Simulation summary

* CdSc2Te4 (#82), uniaxial strain ∥ [001]: -4.5%, transverse dimensions constant: PBE energy relative to the unstrained cell 5.701 meV/atom, uniaxial stress, positive in tension -0.997 GPa
* rock salt AgCl: RPBE+D3 calculated band gap 1.09 eV; vs observed: band gap 3.2 eV (rock-salt, 300 K, indirect)
* BiAsSTe2 (R3m): MACE-MPA-0+D3(BJ) (machine-learned potential) (remark: without LO-TO splitting) highest zone-center phonon 235 cm⁻¹
* 8H-ZnS (P63mc): PBEsol calculated band gap 1.90 eV; vs observed: band gap 3.83 eV (8H)
* Gd2Fe17C3 (#166): PBE+U volume 12.3 Å³ per atom
* CuAu-ordered In0.5Ga0.5Sb, +5.4% [110]/[001] shear strain: CHGNet 0.3.0 (machine-learned potential) energy relative to the unstrained cell -0.457 meV/atom, shear stress -0.008 GPa
* HgIn2Se4 (#82): PBEsol volume 28.1 Å³ per atom; vs observed: volume 28.00 Å³/atom (diffraction)
* Ag5NiSn2 (#6), (100)-plane biaxial strain: +1%, cell clamped out of plane: PBEsol density of states within about 0.2 eV of the Fermi level 0.386 states/eV per atom, energy relative to the unstrained cell 2.480 meV/atom, mean in-plane stress, positive in tension 2.281 GPa
* Li6NCl3 (I4/m): PET-OMat-S (machine-learned potential) (remark: without LO-TO splitting) highest zone-center phonon 671 cm⁻¹
* SnSi2CGe2 (#156): rev-vdW-DF2 formation energy 0.30 eV per atom
* cubic perovskite BaZrO3, uniaxial [111] strain of +1%: PW91 calculated band gap 3.20 eV; vs observed: unstrained BaZrO3 (perovskite, Pm-3m): band gap 5.0 eV (powder, optical spectroscopy)
* KInP2S7 (#5): MS2 calculated band gap 2.65 eV